Calculated properties

## AlGa2N3 (P-3m1)
HSE06 results
computed band gap: 2.77 eV
experimental value: AlGa2N3 (alloy, P63mc): band gap 4.09 eV (film, photoluminescence peak)

## PbGeSe2Te, isolated sheet, on the lattice of PbSnSe2Te
LDA results
computed band gap: 0.00 eV

## K2Zn6O7 (P42/mnm), -0.8% biaxial strain in the (001) plane
PBEsol results
computed band gap: 0.83 eV

## cubic AlSb, +3% biaxial strain in the (001) plane
PBE0@PBE results
computed band gap: 1.96 eV
experimental value: unstrained AlSb (F-43m): band gap 1.6 eV

## tetragonal NbAlSr2O6 (I4/m, no. 87)
PBEsol results
computed band gap: 3.10 eV

## orthorhombic TiZrN2 (Cmmm, no. 65), -1% biaxial strain in the (010) plane
PBEsol results
computed band gap: 0.00 eV

## MgZnO2 (R-3m)
PBE0@PBE results
computed band gap: 4.88 eV
experimental value: Mg0.5Zn0.5O (alloy): band gap 4.5 eV (film)

## monoclinic Ge3C (P2/m, no. 10)
r2SCAN results
computed band gap: 0.00 eV